We ran PBE on fluorite ceric oxide (under +4.5% shear between [110] and [001]) and found that its static εr is 31.5. Experiment gives unstrained CeO2 (Fm-3m) a static permittivity of 21.2.

When alpha-iron(II) orthosilicate is calculated with PBE+U, the volume is 11.4 Å3/atom. In the lab, it shows a volume of 10.94 Å³/atom (153 K, diffraction).

When CsH2PO3Te in Cm is calculated with MACE-MPA-0 (machine-learned potential) (remark: without LO-TO splitting), the highest phonon wavenumber at q = 0 (without LO–TO splitting) is 2919 cm-1.

When GeSn3S5Se3 in Pm ((001) in-plane biaxial strain of +1.6%, no out-of-plane cell relaxation) is calculated with r2SCAN (remark: doubtful: the k-points may have missed a band edge, or a crossing of bands), the mh* (harmonic average over directions) is 0.724 m_e.

When SnNb2Pb3O9 in Pm is calculated with rSCAN, the E_f is -2.09 eV/atom.

We ran PBE on HfGeSi2O8 in I-4m2 and found that its density is 5.806 g/cc, its mean distance to the closest neighbouring atom is 1.707 Å, its length of lattice vector a is 6.425 Å, its lattice parameter c is 6.031 Å and its average distance from the Ge site to its 8 nearest neighbors is 2.133 Å.

When AuCuSn8 in C222 is calculated with PBEsol (remark: doubtful: it includes the strain energy of another functional's geometry), the E_f is -0.06 eV/atom.

When β-tin elemental silicon in I4_1/amd is calculated with LDA, the volume is 14.9 Å3/atom. Experiment gives Si (Fd-3m) a volume of 20.02 Å³/atom (diffraction).

When Sn4Ge9Si3 in P3m1 is calculated with PW91, the volume is 26.3 Å3/atom.

When In8As5Sb3 in Pm (+3% isotropic strain within the (100) plane) is calculated with PET-OMat-S (machine-learned potential), the ΔE vs. the undeformed cell is 14.83 meV atom⁻¹ and the average in-plane stress (tensile positive) is 2.380 GPa.

We ran EAM (force field) on Fe2Ni in Fd-3m and found that its volume is 11.1 Å3/atom.

We ran PBE+D4+U on B3 zinc monoxide (under +5.4% shear between [001] and [110]) (remark: without LO-TO splitting) and found that its highest phonon wavenumber at q = 0 (without LO–TO splitting) is 394 cm-1. When ZnO (P63mc) is measured, the highest zone-centre phonon is 552 cm⁻¹ (the silent B1 mode, at 10 K, by inelastic neutron scattering, on a single crystal).

We ran PBEsol on In3PSb2 in Imm2 (under uniaxial strain of +1.5% in the [100] direction, other dimensions fixed) and found that its ΔE vs. the undeformed cell is 1.808 meV atom⁻¹ and its longitudinal stress in uniaxial tension (+) or compression (−) is 1.232 GPa.

When cubic perovskite CsCaF3 in Pm-3m (+3% biaxial strain in the (001) plane) is calculated with LDA, the electron effective mass m* is 0.45 m_e.

When Al3Rh in Pm-3m is calculated with PBEsol, the compression modulus is 146 GPa.

We ran GFN1-xTB (tight binding) on AlGa6P7 in R3m and found that its volume is 22.3 Å3/atom.

We ran PBE on hexagonal WC in P-6m2 (-3% biaxial strain in the (0001) plane) (remark: without LO-TO splitting) and found that its highest phonon wavenumber at q = 0 (without LO–TO splitting) is 636 cm-1.

We ran SevenNet-l3i5 (machine-learned potential) on lithium calcium aluminium fluoride (LiCaAlF6) in P-31m and found that its volume is 13.4 Å3/atom. In experiments on LiCaAlF6 (P-31c), the volume is 11.57 Å³/atom (diffraction).

When NbTaK2O6 in P4/mmm (under +1.2% shear between [100] and [001]) is calculated with r2SCAN+rVV10 (remark: doubtful), the electron effective mass m* is 0.42 m_e.

We ran PBE on Zn2MgO3 in Cmc2_1 (Cmc21 ordering, 44% unlike pairs) and found that its volume is 12.3 Å3/atom.

When Cd3SeTe2 in P3m1 (under uniaxial strain of +1% in the [1-100] direction, other dimensions fixed) is calculated with PBE0@PBE, the calculated bandgap is 1.57 eV.

When AlGa2In2Sb5 in R3m (-0.75% isotropic strain within the (0001) plane) is calculated with MACE-MPA-0+D3(BJ) (machine-learned potential), the ΔE vs. the undeformed cell is 1.099 meV atom⁻¹ and the average in-plane stress (tensile positive) is -0.765 GPa.

When GaAlAs2 in Pmc21 is calculated with PBEsol (remark: doubtful: it includes the strain energy of another functional's geometry), the total energy with respect to the Pmn21-ordered phase is 1.026 meV atom⁻¹.

When MnBaS3 in P6_3/mmc is calculated with PBE, the largest on-site spin moment is 2.798 μB.

When AlIn2Sb3 in I-4m2 is calculated with PBE, the c44 is 28.38 GPa, the ν_VRH is 0.269, the Vickers hardness HV from an empirical formula is 3.366 GPa, the vL (polycrystal) is 3.766 km s⁻¹, the S-wave velocity of the polycrystalline material is 2.118 km s⁻¹ and the Debye temperature ΘD from the average sound velocity is 215.2 K.

When Rb2Ge2Cl3I3 in Pmmm is calculated with PBE (remark: doubtful: the gap is so narrow that the bands may be inverted), the electron effective mass m* is 0.07 m_e.

When FeAs in F-43m is calculated with PBE, the calculated bandgap is 0.00 eV. In experiments on FeAs (Pnma), the band gap is 0 eV (metallic, no gap).

When fluorite-type silicon(IV) oxide is calculated with LDA, the calculated lowest direct band-gap energy E_dir is 1.823 eV. Experimentally, SiO2 (P42/mnm) has an optical gap of 8.75 eV (single crystal, 290 K, optical absorption threshold).

We ran PBE+D3(BJ) on Lu2Si2O7 in C2/m (+2% biaxial strain in the (010) plane) and found that its calculated bandgap is 4.69 eV. As measured, unstrained Lu2Si2O7 (C2/m) has an optical gap of 7.15 eV (10 K, exciton peak in synchrotron VUV luminescence excitation).

When ZrMnO3 in R-3 (-1.6% [1-100] uniaxial strain) is calculated with PET-OMat-S (machine-learned potential), the volume is 12.6 Å3/atom.

When Pb8S2Se3Te3 in Pmm2 (-1% [001] uniaxial strain) is calculated with LDA, the ΔE vs. the undeformed cell is 0.901 meV atom⁻¹ and the longitudinal stress in uniaxial tension (+) or compression (−) is -1.011 GPa.

When NiCoSi4 in R-3m is calculated with r2SCAN, the density of states at the Fermi level is 0.181 states/eV per atom.